Computed values

When bismuth incorporated on the tin sublattice in a sheet of HfMoSn2Se8 (1 out of 6) is calculated with HSE06 (remark: doubtful: a reported test of magnetic order or of stability may not show what is said of it), the work function Φ is 5.61 eV.

When the (11-20) facet of LiBaInCl6 in P312 (film thickness 13.1 Å) is calculated with PBEsol, the ionization potential is 7.20 eV.

We ran PET-OMAD-S+D3(BJ) (machine-learned potential) on GaAl3BAs5 in R3m and found that its elastic stiffness constant C44 is 33.87 GPa, its VRH Poisson's ratio is 0.288, its Vickers hardness (empirical model) is 5.967 GPa, its polycrystalline longitudinal elastic wave velocity v_l is 5.515 km s⁻¹, its v_t (polycrystal) is 3.011 km s⁻¹ and its Debye temperature (elastic) is 365.7 K.

We ran MACE-MPA-0 (machine-learned potential) on MgCu2SiTeS3 in Pmn21 and found that its Voigt–Reuss–Hill shear modulus is 21.74 GPa, its polycrystalline Young's modulus (Hill) is 58.14 GPa, its highest Γ-point phonon frequency of the simulation cell is 444.3 cm-1, its MgCu2SiS4–MgCu2SiTe4 mixing energy (Pmn21 endmembers as reference) is 44.92 meV per atom, its VRH Poisson's ratio is 0.337 and its polycrystalline longitudinal elastic wave velocity v_l is 4.734 km s⁻¹.

When cadmium incorporated on the tantalum sublattice in rock-salt TaC in Fm-3m (1 out of 27) is calculated with r2SCAN, the a-axis length is 4.474 Å, the avg. dopant–NN distance (6 neighbors) is 2.334 Å and the atomic volume change ΔΩ/Ω_0 is 0.775 %.

When RbK2TiCl6 in R-3 is calculated with PET-OMat-S (machine-learned potential), the Debye temperature (elastic) is 175.1 K.

When Ca3MnNiO6 in R-3c is calculated with PBEsol+U (remark: not the ground state), the maximum spin magnetic moment on a single atom is 2.833 μB. Experimentally, it has an ordered moment of 2.2 μB (for Mn, neutron powder diffraction).

When the (11-20) facet of ZrPdAg in P63/mmc (film thickness 9.4 Å) is calculated with rev-vdW-DF2, the work function Φ is 4.28 eV.

When BaGeP2 in I-42d is calculated with r2SCAN, the mean atomic volume is 26.0 Å³ per atom.

We ran optPBE-vdW on the (100) facet of ZrAgAl in I4mm (film thickness 10.6 Å) (remark: doubtful: it includes the strain energy of another functional's geometry) and found that its surface energy per unit area is 1.73 J/m².

When the (110) facet of Ag2HgGeSe2Te2 in Fmm2 (film thickness 15.3 Å) is calculated with HSE06, the calculated minimum vertical band gap is 1.391 eV.

We ran PBEsol on the (110) facet of Ta3MoN4 in P2/m (film thickness 10.0 Å) and found that its work function Φ is 4.38 eV.

When Pd4Ge in Cmmm is calculated with HSE06, the N(E) within ~0.4 eV of E_F is 0.305 states/eV per atom.

When neutral titanium on the aluminum site (next to 3 Al, 2 Mo and 7 Ti) in Ti4MoAl3 in Cm (32 atoms per supercell, pure elements as reference) is calculated with PET-MAD-S 1.6 (machine-learned potential), the defect formation enthalpy ΔH_f is 0.65 eV.

When thallium incorporated on the cadmium sublattice in CdZn2Te3 in Cc (1 out of 6) is calculated with r2SCAN, the a-axis length is 7.695 Å, the lattice constant b is 13.38 Å, the lattice parameter c is 7.664 Å, the avg. dopant–NN distance (4 neighbors) is 3.015 Å and the atomic volume change ΔΩ/Ω_0 is 1.357 %.

We ran rev-vdW-DF2 on Hf2ZrTi2S10 in C2/m and found that its calculated band gap is 0.29 eV.

When a neutral sulfur monovacancy (next to 1 Al, 2 Cd and 1 Cu) in CuCdAlS3 in Cm (36 atoms per supercell, pure elements as reference) is calculated with r2SCAN, the defect formation enthalpy ΔH_f is 2.92 eV.

We ran OFR2 on Zn substituting for Mn in YMn2Pd9 in P4/mmm (1 in 4) (remark: not the ground state) and found that its N(E) within ~0.4 eV of E_F is 0.804 states/eV per atom, its spin polarization ratio near the Fermi energy is -1.19 %, its total spin moment m_s of the cell is 12.95 μB and its maximum spin magnetic moment on a single atom is 4.005 μB.

When the (11-20) facet of W2RuNi2Si4 in P3m1 (film thickness 5.9 Å) is calculated with PBEsol, the surface energy per unit area is 2.08 J/m².

When the (0001) facet of Nb3Se4 in P63/m (film thickness 3.4 Å) is calculated with PET-OMat-S (machine-learned potential), the surface energy per unit area is 0.54 J/m².

We ran rev-vdW-DF2 on LaBiO2IBr in Imm2 and found that its median energy of optical excitations is 5.380 eV and its LaBiO2I2–LaBiO2Br2 mixing energy (P4mm endmembers as reference) is 9.652 meV per atom.

When Ta2Nb2CN3 in P-3m1 is calculated with SevenNet-0 (machine-learned potential), the K_0 is 284 GPa.

We ran r2SCAN on hafnium incorporated on the scandium sublattice (next to 10 In and 2 Sc) in Sc3In7 in P-1 (1 out of 9) and found that its a-axis length is 4.395 Å, its lattice constant b is 6.309 Å, its lattice parameter c is 8.538 Å, its avg. dopant–NN distance (12 neighbors) is 3.164 Å and its atomic volume change ΔΩ/Ω_0 is -0.511 %.

We ran r2SCAN on a neutral Ni interstitial in Y2Ni4ZnAs3 in P-4m2 (30-atom cell, from the pure elements) and found that its defect formation enthalpy ΔH_f is 2.04 eV.

When GdAgSi in P-62m is calculated with r2SCAN, the elastic stiffness constant C13 is 64.57 GPa, the elastic stiffness constant C33 is 161.1 GPa, the elastic stiffness constant C44 is 68.66 GPa, the maximum spin magnetic moment on a single atom is 7.090 μB, the VRH Poisson's ratio is 0.249 and the polycrystalline longitudinal elastic wave velocity v_l is 4.538 km s⁻¹.

We ran LDA on the (001) facet of HfTiN2 in I41/amd (film thickness 8.7 Å) and found that its N(E) within ~0.2 eV of E_F is 0.437 states/eV per atom.

We ran rMS-RPBEl on the (010) facet of TaWMo2 in Immm (film thickness 6.7 Å) (remark: doubtful: it includes the strain energy of another functional's geometry) and found that its surface energy per unit area is 3.18 J/m².

When Co2GaGe in Fm-3m is calculated with PBEsol, the mean atomic volume is 11.7 Å³ per atom.

When Co substituting for Fe in NaFeS2O8 in C2/m (1 in 4) is calculated with PBEsol+DMFT (remark: not the ground state), the largest persistent d-electron local moment in the paramagnet is 4.726 μB and the maximum short-time (τ = 0) d-shell moment is 4.751 μB.

We ran HISS on the (110) facet of Mg3MoN4 in C2/m (film thickness 11.2 Å) and found that its calculated band gap is 3.15 eV.

We ran GAM on Si substituting for Ge in HfPtGe in Pnma (1 in 8) and found that its energy of substitution is -1.13 eV.

We ran HISS on the (100) facet of Ta5W in Cmmm (film thickness 13.8 Å) and found that its work function Φ is 5.04 eV.